DFT results

PBEsol gives tetragonal BaSrNb2O6 (space group P4/mmm) a cell volume per atom of 13.2 A^3/atom.

PBEsol gives cubic SrCaHf2O6 (space group Fm-3m) a cell volume per atom of 13.5 A^3/atom.

RPBE predicts that monoclinic ordered NiGe0.5Si0.5 (space group P21/m) (-0.8% biaxial strain in the (100) plane) has a cell volume per atom of 13.2 A^3/atom.

LDA predicts that tetragonal La2MoSbSe2 (space group P-4m2) (at 2 GPa) has a cell volume per atom of 24.5 A^3/atom.

PBEsol gives hexagonal ordered Sn0.5Si0.5C (space group P63mc) (-2.4% biaxial strain in the (0001) plane) a cell volume per atom of 12.6 A^3/atom.

PET-OMat-S (machine-learned potential) gives monoclinic RhPtAl2 (space group C2/m) a cell volume per atom of 14.7 A^3/atom.

PET-OMat-S (machine-learned potential) gives rhombohedral Au4C3 (space group R-3m) (at 5 GPa) a cell volume per atom of 14.3 A^3/atom.

GFN1-xTB (tight binding) predicts that rhombohedral Co4NiSi10 (space group R-3m) has a cell volume per atom of 13.9 A^3/atom.

Stillinger-Weber (force field) gives Cd8S5Se3 (space group Pm) a cell volume per atom of 25.9 A^3/atom.

PBEsol gives Mg3Hf2O7 (space group Cmc21) (+1.5% biaxial strain in the (001) plane) a cell volume per atom of 11.4 A^3/atom.

MACE-MPA-0 (machine-learned potential) gives orthorhombic LuGaPb (space group Imma) a cell volume per atom of 25.3 A^3/atom.

Measurements on Rh5B4 (P63/mmc) at ambient pressure find a volume of 10.72 Å³/atom (diffraction). PET-OMat-S (machine-learned potential) gives hexagonal Rh5B4 (space group P63/mmc) (at 10 GPa) a cell volume per atom of 10.5 A^3/atom.